Computed values

r2SCANh, of the electrons alone, at long wavelengths gives melilite-type Er₂Be₂GeO₇ a n_max − n_min of 0.036 and a refractive index of 1.846.

r2SCAN gives the (011̄5) facet of rhombohedral Gd₄SiS₃ in No. 166 a surface energy of 0.94 J/m^2.

r2SCAN+D4 predicts that the (0 1 0) facet of orthorhombic ScGeTe₄ in No. 36 has a work function of 5.08 eV.

r2SCAN gives monoclinic Cd₃Se₂S in No. 9 a r2SCAN Boltzmann-transport lattice thermal conductivity κl along the best-conducting direction at room temperature of 7.15 W/m·K and a κL(isotopically pure)/κL(natural) − 1 (r2SCAN, 300 K) of 1.6 %.

r2SCAN+rVV10 predicts that monoclinic Hg₃TeS₂ in No. 5 has a G of 13 GPa and a Young's modulus E of 33 GPa.

r2SCAN predicts that the (0 0 1) facet of orthorhombic Mg₃Zr₂O₇ in No. 63 has a surface energy of 0.99 J/m^2.

r2SCAN predicts that orthorhombic WReCoB₂ in No. 44 has a G of 206 GPa and a Young's modulus E of 521 GPa.

r2SCAN, intrinsic part, bands filled at 300 K predicts that NbPd6In in P4/mmm (remark: two meshes differ by 17) has a σSH (r2SCAN, spin ∥ spin current) of 2 ħ/e S/cm.

r2SCAN gives the (10-17) surface of Y2PS in R-3m a work function of 3.25 eV.

anisotropic Eliashberg theory in r2SCAN predicts that rhombohedral GaGeO₂ in No. 160 has an anisotropic Eliashberg Tc with the r2SCAN functional (incl. SOC correction, if any) of 5.9 K.

r2SCAN+rVV10 predicts that the (102) surface of chalcopyrite CuInSe2 in I-42d has a surface energy of 0.59 J/m^2.

r2SCAN predicts that orthorhombic CdGeAsP in No. 24 has an atomic volume of 23.8 A^3/atom.

phonons alone in r2SCAN, at 300 K predicts that orthorhombic BaNiIn₂ in No. 63 has an electron MFP at room temperature (r²SCAN, incl. SOC correction if any) of 6.5 nm and a phonon-limited electrical resistivity at room temperature (r2SCAN, including any spin-orbit correction) of 33.18 uOhm cm.

derived from AMSET without the carriers' screening of phonons (r2SCAN's bands fitted to HSE06's, with spin-orbit coupling), and from the phonons' Boltzmann equation (r2SCAN) predicts that CuHg2AlS4 in I-4 has a dimensionless figure of merit at 600 K, optimised over electron concentration, with the phonon thermal conductivity scaled from 300 K of 0.379.

r2SCAN+U, Reuss's bound at 300 K gives rhombohedral MgNi₄O₈ in No. 166 a Reuss-averaged bulk modulus at room temperature from r2SCAN with a Hubbard U correction of 101.6 GPa.

r2SCAN gives tetragonal Mg₂Ag in No. 139 a lowest principal resistivity ρ_min at room temperature (phonon scattering only) of 4.47 uOhm cm.

r2SCAN+U gives forsterite (Mg₂SiO₄) a G of 84 GPa and a Young's modulus E of 208 GPa. Measurements on Mg2SiO4 (Pnma) find a shear modulus of 80.3 GPa (forsterite) and a Young's modulus of 198 GPa (296 K, from the bulk modulus and Poisson's ratio measured by Chung).

r2SCAN predicts that monoclinic ScTiN₂ in No. 12 (spin-orbit: if heavy) has a logarithmic average phonon frequency ω_log in r2SCAN, including any spin-orbit correction of 39.0 meV, an intrinsic London penetration depth from r²SCAN, with any correction for spin-orbit coupling of 46 nm, a ξ_clean (r²SCAN, incl. spin-orbit coupling correction, if any) of 442 nm, a spread of the SC gap Δ(k) over the FS (r2SCAN, incl. any SOC correction) of 88 % and an electron–phonon coupling constant times mean square phonon energy (r2SCAN, including any spin–orbit correction) of 943 meV².

r2SCAN predicts that tetragonal Ca₂PdO₄ in No. 139 has a calculated VBM–CBM gap of 0.00 eV.

HSE06 gives orthorhombic La₂S₃ in No. 62 a maximum directional lattice thermal conductivity κ_lat at room temperature (BTE with HSE06 force constants) of 3.40 W/m·K.

Boltzmann equation in r2SCAN predicts that monoclinic Ca₂Fe₂N₃ in No. 12 (remark: without scattering by spins) has a r2SCAN BTE lattice thermal conductivity at room temperature, averaged over x, y and z of 7.83 W/m·K and an average lattice thermal conductivity at room temperature for a grain size of 50 nm (r2SCAN) of 4.7 W/m·K.

r2SCAN predicts that tetragonal Ni₂Si in No. 139 has a twice the first moment of the Eliashberg function α²F(ω) of 134 meV² and a logarithmic average phonon frequency ω_log in r2SCAN, including any spin-orbit correction of 19.1 meV.

PBEsol predicts that the (1 1 0) facet of cubic ZrCu₄Ag in No. 216 has a surface energy of 1.99 J/m^2.

HSE06 predicts that 4H-ZnS has a calculated Eg^dir of 3.41 eV. In experiments on ZnS (P63mc), the band gap is 3.85 eV (4H).